DFT results

* LiIO3 (space group P63): MACE-MPA-0 (machine-learned potential) formation energy per atom -1.2 eV atom⁻¹; vs observed: formation enthalpy -503 kJ/mol (298 K)
* Mn$_{4}$Ag$_{3}$KF$_{12}$ (space group Amm2, no. 38): PBE+U volume 14 Å³ per atom
* Mn$_{2}$CaSb$_{2}$ (space group P-3m1, no. 164): DFT (r2SCAN) maximum spin magnetic moment on a single atom 4.228 μ_B; vs observed: ordered moment 3.38 μB (for Mn, by neutron diffraction, on a powder, where another study found 2.8 μB)
* silica (SiO$_{2}$) (space group P6$_{3}$22, no. 182), at p = 8 GPa: DFT (PBE) volume 14 Å³ per atom; vs observed: SiO2 (P3221) at ambient pressure: volume 12.55 Å³/atom (diffraction)
* ZnMg$_{2}$O$_{3}$ (space group P-3m1, no. 164), ε$_{biax}$ = +3% in the (0001) plane: HSE03 calculated E$_{g}$ 4.3 eV
* SnGe$_{3}$SSe$_{3}$ (space group Pm, no. 6): DFT-LDA volume 22 Å³ per atom
* β-platinum dioxide (space group Pnnm, no. 58): DFT (PBE) volume 11 Å³ per atom
* Rb₂PtCl₄ (rubidium tetrachloroplatinate(II)) (space group P4/mmm, no. 123): DFT (PBEsol) K$_{0}$ 13 GPa
* HfO2 (space group P42/nmc), +1.5% uniaxial strain along [100]: DFT (PBE) c-axis lattice parameter 5.260 Å, ρ 10.17 g cm⁻³, avg. NN distance r$_{NN}$ 2.069 Å, shortest bond length from Hf to its first coordination sphere 2.061 Å, longest Hf–neighbour distance in the first coordination sphere 2.084 Å, avg. transverse strain ε$_{T}$ -0.503 %; vs observed: unstrained HfO2 (tetragonal, P42/nmc): density 10010 kg/m³
* B27 iron monoboride, ε$_{biax}$ = -1% in the (001) plane: PET-OMat-S (machine-learned potential) volume 8 Å³ per atom; vs observed: unstrained FeB (Pnma): volume 8.23 Å³/atom (300 K, diffraction)
* Cu$_{2}$MgS$_{2}$Se (space group P3m1, no. 156): DFT (PBEsol) ρ 4.138 g cm⁻³, avg. NN distance r$_{NN}$ 2.281 Å, unit cell dimension a 3.803 Å, c-axis lattice parameter 9.437 Å, average nearest-neighbor distance at the 4-coordinate Cu site 2.296 Å
* tantalum pentoxide (Ta$_{2}$O$_{5}$) (space group C2/m, no. 12): PET-MAD-S 1.6 (machine-learned potential) volume 17 Å³ per atom; vs observed: Ta2O5 (Pmmm): volume 12.73 Å³/atom (diffraction)